DFT results

crystal  space group  case  method  remark  result  experiment
CaHfO2F2  R3m  -  SevenNet-0 (machine-learned potential)  without LO-TO splitting  highest optical phonon frequency at Γ 652 cm⁻¹  -
MoS2  -  sheet, -1.2% biaxial strain in its plane  RPBE  -  VBM depth below vacuum 5.78 eV  -
Co3Au  Pm-3m  -  PET-OMat-S (machine-learned potential)  -  K<sub>0</sub> 181 GPa  -
orthorhombic lead cadmium iron oxide Pb<sub>2</sub>CdFeO<sub>4</sub>  Pmmm, #47  -  MACE-MPA-0 (machine-learned potential)  -  average volume per atom 16.1 Å3/atom  -
monoclinic copper cadmium zinc oxide CuCdZn<sub>2</sub>O<sub>4</sub>  Pm, #6  -  DFT-PBE  -  average volume per atom 13.3 Å3/atom  -
orthorhombic ordered Zr<sub>0.25</sub>Hf<sub>0.75</sub>O<sub>2</sub>  C222, #21  -  DFT (LDA)  -  electron effective mass m* 0.62 m0  -
silicon monophosphide  -  sheet, -2% biaxial strain in its plane  LAK  -  hole conductivity effective mass (directional harmonic mean) 2.262 m0  -
monoclinic indium aluminum gallium nitride In<sub>4</sub>AlGaN<sub>6</sub>  Cm, #8  -  DFT-PBE  -  hole conductivity effective mass (directional harmonic mean) 0.157 m0  -
orthorhombic LaSbN<sub>2</sub>I<sub>2</sub>  Pmm2, #25  at 4 GPa  DFT (LDA)  -  density of states within about 0.2 eV of the Fermi energy 0.271 states/eV per atom  -
hexagonal titanium molybdenum germanide TiMoGe<sub>2</sub>  P-6m2, #187  +2.4% biaxial strain in the (0001) plane  DFT-PBE  -  density of states within about 0.2 eV of the Fermi energy 0.694 states/eV per atom; average Fermi velocity 3.479 10⁵ m/s; strain energy 7.639 meV/atom; mean in-plane stress σ<sub>∥</sub> (positive = tensile) 2.751 GPa  -
NiAs-type aluminium arsenide  -  -  DFT-PBEsol  -  average volume per atom 18.0 Å3/atom  AlAs (F-43m): volume 22.67 Å³/atom (diffraction)
orthorhombic ordered Zr<sub>0.75</sub>Ti<sub>0.25</sub>O<sub>2</sub>  Amm2, #38  at 12 GPa  rigid-ion Morse (force field)  doubtful  average volume per atom 10.4 Å3/atom  -
hexagonal indium gallium oxide InGaO<sub>3</sub>  P6<sub>3</sub>/mmc, #194  +0.8% biaxial strain in the (0001) plane  PET-MAD-S 1.6 (machine-learned potential)  -  average volume per atom 11.6 Å3/atom  unstrained InGaO3 (P63/mmc): volume 11.42 Å³/atom (diffraction)
tetragonal intermetallic TaTiRu<sub>2</sub>  P4/mmm, #123  -  MACE-MPA-0 (machine-learned potential)  -  average volume per atom 15.2 Å3/atom  -
Si2N2O  Cmc21  at 10 GPa  DFT-PBE  -  average volume per atom 11.1 Å3/atom  Si2N2O (Cmc21) at ambient pressure: volume 11.70 Å³/atom (diffraction)
rhombohedral SnSiO<sub>3</sub>  R-3, #148  -  DFT-PBEsol  -  density 4.780 g cm⁻³; average nearest-neighbor distance 1.859 Å; lattice parameter a 4.732 Å; c lattice constant 20.94 Å; mean Sn-site bond distance (CN = 6) 2.666 Å  -
tetragonal ordered Ba<sub>0.5</sub>Ca<sub>0.5</sub>GeO<sub>3</sub>  P4/mmm, #123  on the lattice of BaCaSn2O6  DFT-PBE  -  theoretical energy band gap 0.00 eV  -
trigonal indium gallium aluminum phosphide InGaAlP<sub>3</sub>  P3m1, #156  -1% biaxial strain in the (0001) plane  HSE06@PBE  -  theoretical lowest direct bandgap 2.025 eV  -
beta-molybdenum digermanide  -  +1% biaxial strain in the (001) plane  DFT-PBEsol  -  average volume per atom 15.3 Å3/atom  unstrained MoGe2 (Pnma): volume 15.65 Å³/atom (diffraction)
orthorhombic platinum palladium silicide PtPdSi<sub>2</sub>  Pmc2<sub>1</sub>, #26  -  DFT-PBE  -  formation energy per atom -0.58 eV/atom  -
orthorhombic magnesium zinc mercury telluride MgZnHgTe<sub>3</sub>  Imm2, #44  -  SCAN  -  theoretical energy band gap 0.84 eV  -
antifluorite dilithium oxide  -  -0.8% biaxial strain in the (111) plane  HSE06@PBE  -  theoretical lowest direct bandgap 7.176 eV  -
tetragonal Pb<sub>2</sub>AlSbO<sub>6</sub>  P4/mmm, #123  -  DFT-PBEsol  -  hole conductivity effective mass (directional harmonic mean) 0.500 m0  -
SrCaFe2O6  P4/mmm  +3% biaxial strain in the (100) plane  SevenNet-l3i5 (machine-learned potential)  -  strain energy 13.50 meV/atom; mean in-plane stress σ<sub>∥</sub> (positive = tensile) 6.098 GPa  -